formula & space group & system & measured & functional & remark & result \\
\hline
In$_{4}$ClI$_{3}$ & Cmmm, No. 65 & Br atom occupying a Cl lattice site (Br$_\text{Cl}$), 1/4 substitution & - & DFT (PBEsol) & - & computed widest gap in the density of states around E$_{F}$ 0.619 eV; computed electronic gap between occupied and empty levels 0.619 eV \\
BaSrSi & Pnma & neutral Sr vacancy, 24-atom cell & - & HSEsol & doubtful: the moment doesn't fit the electron count, so bands are partly filled on this k-mesh & computed widest gap in the density of states around E$_{F}$ 0.297 eV; computed electronic gap between occupied and empty levels 0.000 eV; cell spin magnetic moment 1.5 μB; largest local spin magnetic moment μ$_{spin}$ 0.390 μB \\
Mg$_{2}$Cd$_{2}$HgTe$_{5}$ & Cm, No. 8 & P atom occupying a Te lattice site (P$_\text{Te}$) (next to 2 Hg and 2 Mg), 1/15 substitution & - & mBEEF & - & computed widest gap in the density of states around E$_{F}$ 1.487 eV; computed electronic gap between occupied and empty levels 0.000 eV \\
Al$_{5}$P$_{4}$Sb & Cm, No. 8 & - & - & MVS & - & computed widest gap in the density of states around E$_{F}$ 1.167 eV; computed electronic gap between occupied and empty levels 1.167 eV \\
B1 magnesium monoxide & - & Pd atom occupying a Mg lattice site (Pd$_\text{Mg}$), 1/27 substitution & undoped MgO (Fm-3m): band gap = 7.7 eV (direct, optical) & PBEsol+SOC & doubtful & computed widest gap in the density of states around E$_{F}$ 1.558 eV \\
Sr$_{2}$CaMoN$_{4}$ & Pmn2$_{1}$, No. 31 & - & - & r2SCAN+rVV10 & - & computed widest gap in the density of states around E$_{F}$ 2.381 eV; computed electronic gap between occupied and empty levels 2.381 eV \\
K$_{2}$BaCuN$_{6}$O$_{12}$ & Fmmm, No. 69 & neutral vacant N site (Va$_\text{N}$) (site 2 of 3), 44-atom simulation cell & - & hybrid DFT (HSE06) & doubtful: the cell isn't fully relaxed & computed widest gap in the density of states around E$_{F}$ 2.551 eV; computed electronic gap between occupied and empty levels 2.551 eV; cell spin magnetic moment 3 μB; largest local spin magnetic moment μ$_{spin}$ 0.663 μB \\
ZrVI6 & P-31m & Te substituting for I, 1 in 18 & - & B1WC & not the ground state & computed widest gap in the density of states around E$_{F}$ 1.603 eV; computed electronic gap between occupied and empty levels 1.603 eV; cell spin magnetic moment 6 μB; largest local spin magnetic moment μ$_{spin}$ 2.524 μB \\
HfP2S6 & Fdd2 & - & - & hybrid DFT (HSE06) & - & computed widest gap in the density of states around E$_{F}$ 3.343 eV; computed electronic gap between occupied and empty levels 3.343 eV \\
CaCr$_{2}$Se$_{4}$ & P2/m, No. 10 & vanadium atom occupying a Cr lattice site (site 2 of 2), 1/8 substitution & - & PBE0 & doubtful: the k-points may have missed a band edge, or a crossing of bands & computed widest gap in the density of states around E$_{F}$ 1.800 eV; computed electronic gap between occupied and empty levels 1.800 eV \\
GaS & R-3m & Al substituting for Ga, 7.14% Al & GaS (3-layer polytype, R-3m): band gap = 2.55 eV (film, room-temperature photoluminescence) & r2SCAN+rVV10 & - & computed widest gap in the density of states around E$_{F}$ 2.067 eV; computed electronic gap between occupied and empty levels 2.067 eV \\
In$_{7}$GaP$_{8}$ & Fmm2, No. 42 & Sn atom occupying an In lattice site (Sn$_\text{In}$) (site 1 of 3), 1/14 substitution & - & TASK & - & computed widest gap in the density of states around E$_{F}$ 1.386 eV; computed electronic gap between occupied and empty levels 0.000 eV \\
TaNbO5 & P2/m & S substituting for O (site 4 of 6), 1 in 20 & - & evGW0@PBEsol & - & computed widest gap in the density of states around E$_{F}$ 3.092 eV; computed electronic gap between occupied and empty levels 3.092 eV \\
GaAl2N3 & C2/m & neutral Ga-on-Al antisite (site 2 of 2), 48-atom cell & GaAl2N3 (alloy, P63mc): band gap = 4.87 eV (film, optical transmittance and reflectance) & DFT-LDA & - & computed widest gap in the density of states around E$_{F}$ 2.552 eV; computed electronic gap between occupied and empty levels 2.552 eV \\
RhBO$_{3}$ & R$\bar{3}$c, No. 167 & Pt atom occupying a Rh lattice site (Pt$_\text{Rh}$), 1/8 substitution & - & DFT (PBEsol) & - & computed widest gap in the density of states around E$_{F}$ 0.923 eV; computed electronic gap between occupied and empty levels 0.000 eV \\
K2Li3I5 & C2/m & - & - & hybrid DFT (HSE06) & - & computed widest gap in the density of states around E$_{F}$ 4.913 eV; computed electronic gap between occupied and empty levels 4.913 eV \\